Task: estimate the DFT (LDA) result for YSiGeNbS8 [I-4m2] (-3% biaxial strain in the (001) plane, other dimensions held).
Answer: strain energy 24.48 meV per atom and ⟨σ∥⟩ (tension positive) -6.588 GPa

Task: estimate the DFT-PBE result for A15 V3Pb [Pm-3n].
Answer: electronic density of states near the Fermi level (within about 0.2 eV) 1.352 states/eV per atom

Q: What does rVV10 give for TiHfN2F2 [P-4m2, No. 115]?
A: The mean atomic volume is 11 A^3/atom.

Q: What does DFT (LDA) give for GeSi6C [Pm]?
A: The formation energy per atom is 0.2 eV per atom.

Task: estimate the DFT-PBEsol result for SnRuSr2O6 [P4/mmm, No. 123] (remark: not the ground state).
Answer: total magnetic moment per atom 0.2 μB/atom

Experiment gives NbAs (I41md) a volume of 17.39 Å³/atom (diffraction).
Task: estimate the DFT (LDA) result for NbAs (niobium arsenide) [I4_1md, No. 109].
Answer: mean atomic volume 17 A^3/atom

Q: What does DFT-r2SCAN give for Ga2NP [P3m1, No. 156] (-1.2% uniaxial strain along [0001])?
A: The cell length a is 3.523 angstrom, the unit-cell edge length c is 5.766 angstrom, the crystal density is 4.942 g cm⁻³, the mean NN distance is 2.061 angstrom, the shortest N–neighbor distance in the first coordination shell is 1.947 angstrom and the longest N–X distance (X = first-shell neighbor) is 2.102 angstrom.

Task: estimate the PET-OMat-S (machine-learned potential) result for AlGa4In3N8 [Pm, No. 6].
Answer: K0 147 GPa

Task: estimate the DFT (LDA) result for Sn2GeTe3 [P-3m1, No. 164] (-1.2% uniaxial strain along [1-100]).
Answer: avg. transverse strain εT 0.406 %

Q: What does optB88-vdW give for NiPtRu2 [P3m1, No. 156]?
A: The Fermi-surface average of vF is 3.064 10⁵ m/s.

Task: estimate the DFT-PBE result for Y2Si2O7 [P21/m] (+2% uniaxial strain along [100], other dimensions held).
Answer: me* 0.48 m_e

Task: estimate the DFT-PBEsol result for Ni2Co2FeAl3 [I4mm, No. 107] (+0.8% uniaxial strain along [100]).
Answer: total magnetic moment per atom 0.6 μB/atom

In the lab, unstrained Nb2O5 (phase not stated) shows a band gap of 3.4 eV (approximate).
Task: estimate the DFT-PBE result for Nb2O5 (niobium(V) oxide) [Pmm2, No. 25] (+0.8% biaxial strain in the (010) plane).
Answer: calculated electronic band gap 1.3 eV

Q: What does DFT-PBEsol give for ZnHgSSe [R3m, No. 160] (-3.6% uniaxial strain along [0001])?
A: The mean atomic volume is 24 A^3/atom.

Task: estimate the PET-OMAD-S (machine-learned potential) result for AlNb4Te8 [F-43m, No. 216] (+1.5% biaxial strain in the (111) plane).
Answer: mean atomic volume 27 A^3/atom

Task: estimate the DFT-PBE result for Mn3CdTe4 [R3m, No. 160] (+2.4% biaxial strain in the (0001) plane, other dimensions held).
Answer: largest local spin magnetic moment μ_spin 4.385 μB, strain energy 9.910 meV per atom and ⟨σ∥⟩ (tension positive) 1.936 GPa